With GGA-PBEsol, we obtain for the zinc vanadium oxide ZnV2O6 [C2] (under +1.8% shear between [010] and [001]) an E(ε) − E(0) of 0.421 meV atom⁻¹ and a τ of 0.562 GPa. With HISS, we obtain for ZnHf4InC2 [P-6m2] a DOS near E_F (about ±0.2 eV) of 0.325 states/eV per atom. With TM, we obtain for Mn3MoRu2 intermetallic [P4/mmm] (remark: doubtful) a magnetic moment of 1.2 μ_B/atom. With SevenNet-0 (machine-learned potential), we obtain for the scandium tantalum oxide ScTaO4 [C2/c] an enthalpy of formation of -3.2 eV/atom. Calculations on NaTl2GaF6 [P-3m1] with HSE yield a calculated band gap E_g of 6.1 eV. Calculations on Ta3Ir5 intermetallic [Amm2] (pressure: 12 GPa) with r²SCAN+SOC yield a DOS near E_F (about ±0.2 eV) of 0.488 states/eV per atom. With GGA-PBEsol, we obtain for Ga2Al3P2Bi3 [R3m] (remark: doubtful) a c-axis lattice thermal conductivity at 300 K of 4.560 W/(m·K). With GGA-PBEsol, we obtain for the francium silver gold sulfide Fr2AgAu5S4 [P-1] an enthalpy of formation of -0.4 eV/atom. With DD-r²SCANH, we obtain for Al3As2Sb [I-4m2] ((001) biaxial strain, ε = -1.5%) a calculated minimum vertical band gap of 2.057 eV. When AgAlO2 (3-layer polytype, R-3m) is measured, the highest zone-centre phonon is 711 cm⁻¹ (powder, Raman). With HSE, we obtain for the silver aluminum oxide AgAlO2 [I-42d] (remark: without LO-TO splitting) a highest optical phonon frequency at Γ of 817 1/cm. With r²SCAN, we obtain for M-type LuTaO4 an average nearest-neighbor distance at the 8-coordinate Lu site of 2.320 Å. With HISS+SOC, we obtain for WIr intermetallic [Cmmm] a DOS near E_F (about ±0.2 eV) of 0.575 states/eV per atom and an average v_F of 4.254 10⁵ m/s. With r²SCAN+D3(BJ), we obtain for the zinc gallium zirconium nitride ZnGa2ZrN4 [I-4] a cell volume per atom of 12 Å³/atom. Calculations on the gold aluminum gallium sulfide Au2AlGaS4 [I-4] with AM05 (remark: without LO-TO splitting) yield a highest optical phonon frequency at Γ of 425 1/cm. With DD-RSH-CAM, we obtain for rhombohedral BiAlO3 ((11-20) biaxial strain, ε = +1.6%) a calculated minimum vertical band gap of 5.151 eV. With HSE12s, we obtain for HfMnAu4 intermetallic [P4/mmm] a second-order elastic constant C13 of 101.5 GPa, a second-order elastic constant C33 of 234.4 GPa, a second-order elastic constant C44 of 61.55 GPa, a maximum spin magnetic moment on a single atom of 4.623 μB and a Poisson's ratio ν_H in the Hill approximation of 0.358. Calculations on ZrIr2Pd intermetallic [P4/mmm] with BEEF-vdW yield a cell volume per atom of 16 Å³/atom. In experiments on unstrained Sr2AlNbO6 (Fm-3m), the static permittivity is 18.7 (polycrystal, 90 K, capacitance bridge). Calculations on Sr2AlNbO6 [I4/m] (-2.4% uniaxial strain along [110]) with GGA-PBEsol yield a total (electronic + ionic) dielectric constant of 26. With GGA-PBEsol, we obtain for the iron gold antimonide FeAu2Sb [I4/mmm] (remark: not the ground state) a second-order elastic constant C33 of 153.9 GPa, a second-order elastic constant C44 of 7.87 GPa and a maximum spin magnetic moment on a single atom of 2.797 μB. Calculations on LaInF4 [C2/c] with r²SCAN (remark: without LO-TO splitting) yield a highest optical phonon frequency at Γ of 480 1/cm. Calculations on AlNbMo4 intermetallic [P-3m1] with HSE yield a second-order elastic constant C33 of 382.5 GPa, a second-order elastic constant C44 of 73.22 GPa, a Poisson's ratio ν_H in the Hill approximation of 0.341, a v_L (polycrystal) of 6.155 km s⁻¹, a S-wave velocity of the polycrystalline material of 3.025 km s⁻¹ and a θ_D from elastic constants of 404.0 K. Calculations on the vanadium antimonide VSb2 [I4/mcm] with WC yield a DOS near E_F (about ±0.2 eV) of 0.872 states/eV per atom. Calculations on CMo2 [P-3m1] ((10-10) biaxial strain, ε = -0.75%) with r²SCAN (remark: without LO-TO splitting) yield a highest optical phonon frequency at Γ of 612 1/cm. Experiment gives Cd0.5Zn0.5S0.5Se0.5 (wurtzite, P63mc) a band gap of 2.43 eV (film, 300 K, optical transmission). With HSE, we obtain for CdZnSSe [Pmm2] ((001) biaxial strain, ε = +1.2%) a calculated band gap E_g of 2.0 eV. Calculations on the zirconium tin oxide Zr3SnO8 [P-43m] with HSE12s+SOC yield a calculated band gap E_g of 6.2 eV. Calculations on the barium ruthenium carbide BaRu2C2 [I4/mmm] with AM05 yield a cell volume per atom of 16 Å³/atom. With HISS, we obtain for the cesium nickel fluoride Cs2NiF5 [P4/mmm] a directional harmonic mean hole mass ⟨1/m_h*⟩⁻¹ of 1.725 m0, a VRH shear modulus G of 14.18 GPa, a modulus of elasticity (Hill average) of 35.74 GPa, a highest Gamma-point phonon wavenumber of the calculated cell of 609.6 1/cm, a maximum spin magnetic moment on a single atom of 0.883 μB and a Poisson's ratio ν_H in the Hill approximation of 0.260. Calculations on Cs2TeF4Cl2 [I4/mmm] with r²SCAN+D4 yield an average high-frequency dielectric constant of 2.334, a directionally averaged long-wavelength refractive index of 1.528 and a signed birefringence (n_ε − n_ω) of 0.160. Measurements on TaNi3 (I4/mmm) find a volume of 12.26 Å³/atom (diffraction). Calculations on D022 TaNi3 [I4/mmm] with r²SCAN+rVV10 yield a cell volume per atom of 12 Å³/atom. Calculations on Ba6ZrSe5O3 [Fmm2] with HSE (remark: doubtful: it includes the strain energy of another functional's geometry) yield an enthalpy of formation of -2.4 eV/atom. With vdW-DF-C09, we obtain for SrMg2H6 [P-31m] (remark: without LO-TO splitting) a highest optical phonon frequency at Γ of 1350 1/cm. With SCAN0, we obtain for GaAlPSb [Pmm2] a calculated minimum vertical band gap of 1.833 eV.